Simulation summary

Co3Pd5 (P4/mmm, no. 123), +1.5% biaxial strain in the (001) plane / r2SCAN meta-GGA / average volume per atom 13.8 Å3/atom
beta-PbO2 (P42/mnm), +1% biaxial strain in the (001) plane / DFT (PBEsol) / R(589 nm) 21.41 % / index of refraction n for 589 nm light 2.513 / k (589 nm) 0.670 / index of refraction n for 193 nm light 2.080 / k (193 nm) 0.806; vs measured: unstrained PbO2 (plattnerite, P42/mnm): refractive index = 2.3 (at 671 nm, nearly opaque, no birefringence seen)
Ag3TiF7 (Cm, no. 8) / DFT (PBEsol) / formation enthalpy -2.02 eV/atom
Sc2CrMnCSi2 (Cm, no. 8), Cm order with 33% unlike pairs / DFT (PBEsol) / formation enthalpy -0.66 eV/atom
Ag2Te3 (Fdd2, no. 43) / HSE06 hybrid DFT / calculated smallest direct gap 0.961 eV
Ti4SnSiC2 (P-6m2, no. 187), -0.5% uniaxial strain along [11-20] / r2SCAN meta-GGA / D(E) averaged from about 0.2 eV below to about 0.2 eV above EF 0.395 states/eV per atom / E(ε) − E(0) 0.287 meV atom⁻¹ / longitudinal stress in uniaxial tension (+) or compression (−) -1.289 GPa
Cu2GeS3 (Imm2), +1.5% biaxial strain in the (001) plane, other dimensions held / r2SCAN meta-GGA / calculated band-gap energy 0.00 eV; vs measured: unstrained Cu2GeS3 (Cc): band gap = 1.59 eV (exciton photoluminescence)
CuHf2Sb3 (P-4m2) / DFT (PBEsol) (remark: doubtful: the k-mesh, or the interpolation on it, may be too coarse) / D(E) averaged from about 0.2 eV below to about 0.2 eV above EF 0.565 states/eV per atom